With r²SCAN, we obtain for ZrPtS4 [P3m1] a computed widest band gap in the vicinity of the Fermi level of 0.657 eV and a computed ε(lowest unoccupied) − ε(highest occupied) of 0.657 eV.
With HSE06@PBE, we obtain for AlSi2TaO8 [I-4m2] a computed widest band gap in the vicinity of the Fermi level of 6.011 eV and a computed ε(lowest unoccupied) − ε(highest occupied) of 6.011 eV.
Calculations on a neutral Sn vacancy (VSn) (site 1 of 4) in ordered SnS0.25Se1.75 [Pm, No. 6] (24-atom simulation cell) with optB88-vdW yield a computed widest band gap in the vicinity of the Fermi level of 0.224 eV and a computed ε(lowest unoccupied) − ε(highest occupied) of 0.224 eV.
When PbTe (Fm-3m) is measured, the band gap is 0.31 eV (rock salt, 300 K). With GGA-PBEsol, we obtain for PbTe [Fm-3m, No. 225] a computed widest band gap in the vicinity of the Fermi level of 0.656 eV and a computed ε(lowest unoccupied) − ε(highest occupied) of 0.656 eV.
As measured, undoped Si3N4 (amorphous) has a band gap of 5.0 eV (stoichiometric). With PBE+D3(BJ), we obtain for an O-on-N substitution (ON) (site 1 of 2) in beta-Si3N4 (substitution level 1/16) a computed widest band gap in the vicinity of the Fermi level of 3.384 eV and a computed ε(lowest unoccupied) − ε(highest occupied) of 0.000 eV.
With HSE03, we obtain for a neutral O vacancy (VO) (next to 2 Hf and 1 Sn) in ordered HfSn0.5Ge0.5O4 [Immm, No. 71] (36-atom simulation cell) a computed widest band gap in the vicinity of the Fermi level of 2.693 eV and a computed ε(lowest unoccupied) − ε(highest occupied) of 2.693 eV.
With GFN1-xTB (tight binding), we obtain for GeSi5 [P-1, No. 2] a computed widest band gap in the vicinity of the Fermi level of 0.478 eV and a computed ε(lowest unoccupied) − ε(highest occupied) of 0.478 eV.
In the lab, undoped GaP (zinc blende, F-43m) shows a band gap of 2.26 eV (indirect). Calculations on a Si-on-Ga substitution (SiGa) in cubic GaP (with 12.5% silicon) with PBE+D3 yield a computed widest band gap in the vicinity of the Fermi level of 1.153 eV and a computed ε(lowest unoccupied) − ε(highest occupied) of 0.000 eV.
With GGA-PBE, we obtain for C substituting for N (site 2 of 3) in B4N3P [Cm] (1 in 12) a computed widest band gap in the vicinity of the Fermi level of 0.380 eV and a computed ε(lowest unoccupied) − ε(highest occupied) of 0.000 eV.
With mBJ, we obtain for a Te-on-As substitution (TeAs) in B3As2Sb [Imm2, No. 44] (substitution level 1/10) a computed widest band gap in the vicinity of the Fermi level of 1.186 eV and a computed ε(lowest unoccupied) − ε(highest occupied) of 0.000 eV.
Calculations on Cd3HgS3Se [P3m1] with GGA-PBEsol yield a computed widest band gap in the vicinity of the Fermi level of 0.218 eV and a computed ε(lowest unoccupied) − ε(highest occupied) of 0.218 eV.
As measured, undoped KBe2BO3F2 (R32) has an optical gap of 8.43 eV (UV absorption edge). Calculations on Si substituting for B in KBe2BO3F2 [R32] (1 in 4) with GGA-PBEsol yield a computed widest band gap in the vicinity of the Fermi level of 2.559 eV and a computed ε(lowest unoccupied) − ε(highest occupied) of 1.643 eV.
As measured, undoped LiBaF3 (Pm-3m) has a band gap of 9.8 eV. Calculations on a neutral Ba vacancy (VBa) in cubic perovskite LiBaF3 (40-atom simulation cell) with HSE06+D3(BJ)-ATM yield a computed widest band gap in the vicinity of the Fermi level of 8.981 eV, a computed ε(lowest unoccupied) − ε(highest occupied) of 0.000 eV, a total spin moment per cell of 2 μ_B and a maximum local spin moment of 0.091 μ_B.
With GFN1-xTB (tight binding), we obtain for ordered Ge0.125Si0.875 [P-43m, No. 215] a computed widest band gap in the vicinity of the Fermi level of 0.234 eV and a computed ε(lowest unoccupied) − ε(highest occupied) of 0.234 eV.
Calculations on a neutral Y vacancy (VY) in YScAlN3 [P3m1, No. 156] (24-atom simulation cell) with LDA yield a computed widest band gap in the vicinity of the Fermi level of 0.652 eV and a computed ε(lowest unoccupied) − ε(highest occupied) of 0.000 eV.
Calculations on neutral Se on the S site (SeS) (site 3 of 3) in ordered ZrS1.5Se0.5 [P3m1, No. 156] (54-atom simulation cell) with LDA yield a computed widest band gap in the vicinity of the Fermi level of 0.278 eV and a computed ε(lowest unoccupied) − ε(highest occupied) of 0.278 eV.
Measurements on SnSe2 (P-3m1) find a band gap of 1.0 eV (CdI2 type (C6), indirect). With HSE06@PBE, we obtain for 1T-SnSe2 [P-3m1] a computed widest band gap in the vicinity of the Fermi level of 1.435 eV and a computed ε(lowest unoccupied) − ε(highest occupied) of 1.435 eV.
Experiment gives Mg0.5Zn0.5O (alloy) a band gap of 4.5 eV (film, metastable solid solution). Calculations on Al substituting for Zn in MgZnO2 [P3m1] (25% Al) with GGA-PBEsol yield a computed widest band gap in the vicinity of the Fermi level of 1.923 eV and a computed ε(lowest unoccupied) − ε(highest occupied) of 0.000 eV.
With LAK, we obtain for SiC4 [R3m, No. 160] a computed widest band gap in the vicinity of the Fermi level of 1.365 eV and a computed ε(lowest unoccupied) − ε(highest occupied) of 1.365 eV.
With LDA, we obtain for 2H-AgCoO2 [P6_3/mmc, No. 194] a computed widest band gap in the vicinity of the Fermi level of 0.232 eV and a computed ε(lowest unoccupied) − ε(highest occupied) of 0.232 eV.
When undoped TiO2 (rutile, P42/mnm) is measured, the band gap is 2.9 eV (indirect). With LDA, we obtain for an In-on-Ti substitution (InTi) in rutile TiO2 (+1.2% biaxial strain in the (001) plane, 1/8 doping) a computed widest band gap in the vicinity of the Fermi level of 1.923 eV and a computed ε(lowest unoccupied) − ε(highest occupied) of 0.000 eV.
Calculations on a Cd-on-Ga substitution (CdGa) in GaAl3In2N6 [P3m1, No. 156] (substitution level 1/4) with PBEsol+D3(BJ) yield a computed widest band gap in the vicinity of the Fermi level of 0.914 eV and a computed ε(lowest unoccupied) − ε(highest occupied) of 0.000 eV.
Measurements on undoped PbSe (Fm-3m) find a band gap of 0.28 eV (300 K). With rVV10, we obtain for a Bi-on-Pb substitution (BiPb) in B1 PbSe (with 6.25% bismuth) a computed widest band gap in the vicinity of the Fermi level of 0.245 eV and a computed ε(lowest unoccupied) − ε(highest occupied) of 0.000 eV.
When BaCu2Se2 (Pnma) is measured, the optical gap is 1.8 eV (roughly, at room temperature, by optical transmission and diffuse reflectance, on a polycrystal). Calculations on a Br-on-Se substitution (BrSe) in BaCu2Se2 [I4/mmm, No. 139] (substitution level 1/10) with PBE+D3(BJ) yield a computed widest band gap in the vicinity of the Fermi level of 0.718 eV and a computed ε(lowest unoccupied) − ε(highest occupied) of 0.000 eV.